First-principles data

With HSE06, we obtain for In3Ga4P2As5 in Cm, No. 8 a Debye characteristic temperature from elastic data of 319.7 K.
Calculations on Ti2AgAl3 in Cmmm with HSE06 yield a computed band-gap energy of 0.00 eV.
Calculations on the (100) surface of InGaTe3 in C2 (12.8 Å film) with r2SCAN yield an E_vac − E_VBM of 4.84 eV.
Calculations on Ga6Al4P8SbAs in Pm, No. 6 with r2SCAN yield an electron band mass of 0.24 m₀.
Calculations on a (010) slab of AgZnGaS3 in Cm, No. 8 (film thickness 9.5 Å) with r2SCAN yield an E_vac − E_VBM of 6.11 eV.
Calculations on the (110) surface of MnCo2Ga3 in P4/mmm (5.9 Å film) with r2SCAN (remark: doubtful) yield a magnetic moment of 0.84 μB per atom.
In experiments on AuSn4 (Ccce), a = 6.516 Å (298 K, Bond X-ray diffractometry, on the paper's own axes). In experiments on AuSn4 (η, PtSn4 type, Aea2), the density is 9.2 g/cm³. Calculations on eta-AuSn4 in Ccce, No. 68 with r2SCAN yield a cell length a of 6.490 Å, a length of lattice vector b of 12.03 Å, a lattice constant c of 6.533 Å, a mass per unit volume of 8.746 g/cm3, a ⟨d_NN⟩ of 2.892 Å and an average nearest-neighbor distance around Au (CN = 8) of 2.897 Å.
With PBEsol, we obtain for Ta3NbFe4Co4Ga4 in P-43m, No. 215 a heat of formation of -0.36 eV/atom.